DFT results

| formula | space group | case | theory | magnetic moment [μ_B/atom] | measured |
|---|---|---|---|---|---|
| IrCo$_3$ | Pm$\bar{3}$m | - | DFT (PBE) | 1.28 | - |
| LaBiFe$_2$O$_6$ | R3 | - | mBJ | 0.00 | - |
| Co3Pd | P4/mmm | - | DFT (PBE) | 1.35 | - |
| Ba$_4$V$_2$O$_7$ | P2$_1$/c | - | r2SCAN meta-GGA | 0.00 | - |
| ilmenite TiFeO$_3$ | - | biaxially strained by +2.4% in the (0001) plane | DFT-LDA | 0.80 | - |
| MnFe$_2$Pd | P$\bar{6}$m2 | in the unit cell of MnFe$_2$Co | DFT (PBEsol) | 0.00 | - |
| westerveldite (FeAs) | - | shear strain of +2.4% between the [001] and [100] directions | DFT (PBE) | 0.00 | - |
| B2 NiMn | - | - | DFT-LDA | 2.09 | - |
| Cs$_2$Li$_3$CoO$_4$ | Ibam | - | r2SCAN meta-GGA | 0.00 | - |
| BaFeO$_3$ | Pm$\bar{3}$m | shear strain of +2.25% between the [001] and [110] directions | DFT-LDA | 0.69 | unstrained BaFeO3 (cubic perovskite, Pm-3m): saturation moment per atom = 0.7 μB (powder, in a saturating field, magnetisation) |
| NiCdO$_4$ | Amm2 | under an applied pressure of 10 GPa | PBE+D3(BJ) | 0.04 | - |
| Fe$_3$Co$_2$Cu$_7$ | P$\bar{4}$m2 | under an applied pressure of 16 GPa | r2SCAN meta-GGA | 1.01 | - |